Calculated properties

GaAl4NPAs3 (No. 8); LC-ωPBE; calculated smallest direct gap 5.821 eV
BaMg2As2 (P-3m1), on the lattice of BaMg2P2; HSE06 hybrid DFT; calculated smallest direct gap 2.373 eV
Zn4PbTe5 (No. 44); HISS; calculated smallest direct gap 2.288 eV
CaNaBN2 (No. 119); HSE06 hybrid DFT; calculated smallest direct gap 3.264 eV
GaIn3Se2S2 (No. 160), under biaxial strain of +2% in the (0001) plane; PBEsol+D3; calculated smallest direct gap 0.221 eV
Ag2CsF3 (No. 71); GW (G0W0 from r2SCAN); calculated smallest direct gap 3.847 eV
GaInCu2O4 (No. 10); HSE06 hybrid DFT; calculated smallest direct gap 2.088 eV
Ge2As2Te5 (No. 164); rVV10; calculated smallest direct gap 0.407 eV
Cd2Cs2SSe2 (No. 12), under biaxial strain of -1% in the (100) plane; TASK; calculated smallest direct gap 2.936 eV
ZrInNaSe3 (No. 11), cell parameters taken from AgInZrSe3; DFT (PBEsol); calculated smallest direct gap 0.280 eV
In4P2AsSb (No. 82); LAK; calculated smallest direct gap 0.828 eV
Al2MgTe4 (No. 97); HSE06 hybrid DFT; calculated smallest direct gap 0.432 eV
rock-salt BaO, (001) plane strained biaxially by +1%, remaining dimensions unchanged; DD-r2SCANH; calculated smallest direct gap 4.184 eV; vs expt.: unstrained BaO (NaCl type, Fm-3m): smallest direct gap = 3.98 eV (single crystal, 2 K, direct gap at X point)
CuBS2 (No. 122), under biaxial strain of +1.5% in the (100) plane; HSE06 hybrid DFT; calculated smallest direct gap 2.899 eV; vs expt.: CuBS2 (I-42d): optical gap = 3.61 eV (at an unstated temperature, by diffuse reflectance, on a powder)
CrVO4-type VInO4, under biaxial strain of -1.5% in the (100) plane; HSE06 hybrid DFT; calculated smallest direct gap 4.698 eV
Mg2Cd3S5 (I-4m2); TPSS; calculated smallest direct gap 2.032 eV
CsScS2 (R-3m); DD-PBE0; calculated smallest direct gap 3.715 eV
HfRhAs (F-43m), on the lattice of TiRhAs; DFT (PBEsol); calculated smallest direct gap 1.203 eV
TeAsCl (No. 186), +2.4% strain along the [1-100] axis, no transverse cell relaxation; HSE06+D3; calculated smallest direct gap 1.783 eV; E_strained − E_unstrained 3.377 meV/atom; uniaxial stress σ (positive in tension) 1.756 GPa
PbSnCa6NF (No. 216); HSE06 hybrid DFT; calculated smallest direct gap 0.639 eV
AuCs2As (No. 63), 8 GPa; HISS+SOC; calculated smallest direct gap 1.258 eV
PbBaSO6 (No. 149); DFT-LDA; calculated smallest direct gap 1.662 eV
Cd3Ba3SbAs2H3 (No. 146); WC; calculated smallest direct gap 0.855 eV
Zn2GeO4 (No. 74); r2SCAN meta-GGA; calculated smallest direct gap 2.030 eV; vs expt.: Zn2GeO4 (R-3): band gap = 4.4 eV (powder, diffuse reflectance)
NaLi3Be2S4 (Cm), at 2 GPa; HSE06 hybrid DFT; calculated smallest direct gap 5.147 eV
SnSrCs2Te4 (No. 121), cell parameters taken from Rb2SrSnTe4; MS2; calculated smallest direct gap 1.717 eV
Sr3As2 (No. 164), cell parameters taken from Ca3As2; DFT-LDA; calculated smallest direct gap 1.013 eV
K2Cd2OSe2 (C2/m), -3% biaxial strain in the (010) plane; DFT (PBEsol); calculated smallest direct gap 1.351 eV
Lu4S2TeSeH4 (No. 12); HSE06 hybrid DFT; calculated smallest direct gap 2.754 eV
MgZnO2 (R3m), +3.6% biaxial strain in the (10-10) plane, other dimensions held; HSE06 hybrid DFT; calculated smallest direct gap 2.943 eV; vs expt.: MgZnO2 (alloy, P63mc): band gap = 4.5 eV (film)
AlAsSe3 (No. 12); N12; calculated smallest direct gap 0.624 eV
GaYSe2 (No. 6); HISS; calculated smallest direct gap 1.239 eV